{"formula": "tetragonal CuNiDySi2", "sg": "I-4m2, No. 119", "xc": "DFT (r2SCAN)", "bulk modulus K [GPa]": 139}
{"formula": "rhombohedral La4Ba3O9", "sg": "R3, No. 146", "xc": "r²SCAN, of the electrons alone, at long wavelengths", "birefringence Δn": 0.013, "RI": 1.991}
{"formula": "monoclinic tin monoarsenide (SnAs)", "sg": "C2/m, No. 12", "xc": "r²SCAN+rVV10", "average volume per atom [A^3/atom]": 27.9}
{"formula": "trigonal Nb3Mn2CaO9", "sg": "P3c1, No. 158", "xc": "DFT (r2SCAN)", "modulus of elasticity in shear [GPa]": 62, "modulus of elasticity [GPa]": 167}
{"formula": "trigonal ThGa2BeN4", "sg": "P3121, No. 152", "xc": "r²SCAN, of the electrons alone, at long wavelengths", "birefringence Δn": 0.111, "RI": 2.635}
{"formula": "MgSn(BO3)2", "sg": "R-3", "case": "(10-14) surface", "xc": "DFT (r2SCAN)", "ionization potential (IP) [eV]": 7.13}
{"formula": "tetragonal CuBS2", "sg": "P-4m2, No. 115", "case": "(211) surface plane", "xc": "DFT (r2SCAN)", "surface energy [J m-2]": 0.36}
{"formula": "Nb6IrSi", "sg": "P-4m2", "case": "(212) surface", "xc": "DFT (r2SCAN)", "surface energy [J m-2]": 2.49}
{"formula": "tetragonal Bi2Ir3TiHf2Sb", "sg": "I-4m2, No. 119", "xc": "DFT (r2SCAN)", "bulk modulus K [GPa]": 157}
{"formula": "triclinic V3TiO8", "sg": "P1, No. 1", "xc": "r²SCAN+U", "E_f [eV per atom]": -2.65}
{"formula": "hexagonal ScHS", "sg": "P-6m2, No. 187", "case": "carriers: holes", "xc": "HSE06 with spin-orbit coupling where it matters, averaged at 300 K, over all directions", "avg. mh* at the HSE06 level [mₑ]": 0.17}
{"formula": "hexagonal Be3ZnSe4", "sg": "P63mc, No. 186", "case": "carriers: holes", "xc": "a thermal average over PBEsol's bands (fitted to HSE06's, with spin-orbit coupling)", "valence-band conductivity effective mass based on HSE06 bands [mₑ]": 0.626}
{"formula": "rhombohedral Mo3In2ZnN6", "sg": "R3m, No. 160", "xc": "r²SCAN+rVV10", "modulus of elasticity in shear [GPa]": 92, "modulus of elasticity [GPa]": 241}
{"formula": "triclinic CrAlP2O2N4", "sg": "P-1, No. 2", "xc": "hybrid DFT (HSE06)", "calculated bandgap [eV]": 3.79}
{"formula": "Ni(NO3)2", "sg": "Pa-3", "case": "temperature: 300", "xc": "hybrid DFT (HSE06)", "four-phonon scattering fraction for heat-carrying phonons at 300 K (BTE, HSE06) [%]": 41.0, "κ-weighted median phonon MFP (HSE06, BTE, 300 K) [nm]": 9.7}
{"formula": "CsPuO4", "sg": "P21/c", "xc": "hybrid DFT (HSE06)", "calculated bandgap [eV]": 3.21}
{"formula": "niobium iron antimonide half-Heusler", "measured": "thermal conductivity = 17 W/(m K) (polycrystal, 295 K)", "xc": "DFT (r2SCAN)", "a-axis lattice thermal conductivity at 300 K (r2SCAN, phonon BTE) [W m-1 K-1]": 30.50, "lattice contribution to the thermal conductivity along b at 300 K (Boltzmann transport, r2SCAN meta-GGA) [W m-1 K-1]": 30.50, "c-axis phonon thermal conductivity κph at T = 300 K (Boltzmann transport equation, r²SCAN meta-GGA) [W m-1 K-1]": 30.50, "Λ at κ_cum/κL = 0.5 (r2SCAN phonon BTE, 300 K) [nm]": 53.7, "r2SCAN-BTE orientationally averaged lattice thermal conductivity at 300 K in the isotopically pure limit [W m-1 K-1]": 30.83, "relative weight of four-phonon processes in the scattering of heat-conducting phonons at 300 K (r2SCAN Boltzmann transport) [%]": 3.0}
{"formula": "tetragonal TaLiN2", "sg": "I-42d, No. 122", "xc": "DFT (r2SCAN)", "bulk modulus K [GPa]": 80}
{"formula": "modified-fluorite ruthenium oxide", "case": "double counting: following, bands: r2scan, kelvin: 600", "xc": "r²SCAN+DMFT at 600 K", "relative resistivity variation (assumed scattering rate 1/τ → 0.1/τ) [%]": 70}
{"formula": "cubic Ti8CN7", "sg": "Fm-3m, No. 225", "xc": "DFT (r2SCAN)", "spread of the SC gap Δ(k) over the FS (r2SCAN, incl. any SOC correction) [%]": 39, "clean-limit London penetration depth (r2SCAN, with any spin-orbit correction) [nm]": 42, "ξ_clean (r²SCAN, incl. spin-orbit coupling correction, if any) [nm]": 66, "λep⟨(ħω)²⟩ in r²SCAN, including any correction for spin–orbit coupling [meV²]": 1225, "r2SCAN logarithmically averaged phonon energy ħω_log, with the spin-orbit coupling correction if any [meV]": 35.8}
{"formula": "cubic WScC", "sg": "F-43m, No. 216", "xc": "DFT (r2SCAN)", "remark": "the magnetic order is undecided", "magnetization M [μ_B/atom]": 0.09}
{"formula": "tetragonal Fe2Mn3As2S", "sg": "I4/mmm, No. 139", "xc": "DFT (r2SCAN)", "site magnetic moment (max.) [μ_B]": 4.30, "magnetisation μ0M [T]": 0.09, "magnitude of the spin polarisation of the Fermi-level density of states [%]": 92, "energy gain of the FM state over the most stable alternative spin configuration [meV per magnetic atom]": -120}
{"formula": "triclinic Zr3Y4O12", "sg": "P-1, No. 2", "case": "(20-1) surface plane", "xc": "DFT (r2SCAN)", "surface energy [J m-2]": 1.19}
{"formula": "trigonal Cu2CaKSb2", "sg": "P-3m1, No. 164", "xc": "r²SCAN+rVV10", "E_f [eV per atom]": -0.54}
{"formula": "trigonal lead disulfide (PbS2)", "sg": "P-3m1, No. 164", "xc": "HSE06 with spin-orbit coupling where it matters", "CBM effective mass [mₑ]": 0.33}
{"formula": "trigonal Bi7Cu2LiSb2", "sg": "P3m1, No. 156", "xc": "r²SCAN+rVV10", "E_f [eV per atom]": -0.01}
{"formula": "trigonal Ga6In3ScO12N2", "sg": "P3m1, No. 156", "case": "temperature: 300", "xc": "DFT (r2SCAN)", "lattice thermal conductivity along the most conductive direction at 300 K (BTE, r2SCAN) [W m-1 K-1]": 17.17, "r2SCAN-BTE orientationally averaged lattice thermal conductivity at 300 K in the isotopically pure limit [W m-1 K-1]": 15.32, "relative weight of four-phonon processes in the scattering of heat-conducting phonons at 300 K (r2SCAN Boltzmann transport) [%]": 4.1, "Λ at κ_cum/κL = 0.5 (r2SCAN phonon BTE, 300 K) [nm]": 74.9, "a-axis lattice thermal conductivity at 300 K (r2SCAN, phonon BTE) [W m-1 K-1]": 17.17, "lattice contribution to the thermal conductivity along b at 300 K (Boltzmann transport, r2SCAN meta-GGA) [W m-1 K-1]": 17.17}
{"formula": "monoclinic MgCu7Ge8O24", "sg": "P2/m, No. 10", "case": "temperature: 300", "xc": "Boltzmann equation in r²SCAN", "average phonon linewidth-to-frequency ratio at 300 K from the Boltzmann transport equation with r2SCAN [%]": 7.76, "coherence fraction κC/(κP + κC) at 300 K from r2SCAN BTE calculations [%]": 25.81}
{"formula": "cubic FeNdBa2O6", "sg": "Fm-3m, No. 225", "xc": "r²SCAN+U", "average volume per atom [A^3/atom]": 14.6}
{"formula": "tetragonal LaSrO2", "sg": "I41/amd, No. 141", "xc": "DFT (r2SCAN)", "transparency bandwidth above the lowest plasmon energy [eV]": 0.07, "bandwidth of hyperbolic dispersion [eV]": 0.00, "CIELAB chroma": 57, "color coordinate L*": 64, "CIELAB a*": 40, "b*": 41}
{"formula": "rhombohedral Zr4Hf3Sc8ZnN16", "sg": "R-3m, No. 166", "xc": "DFT (r2SCAN)", "bulk modulus K [GPa]": 234}
{"formula": "tetragonal thallium bismuth diselenide (TlBiSe2)", "sg": "P4/mmm, No. 123", "xc": "r²SCAN+rVV10", "E_f [eV per atom]": -0.34}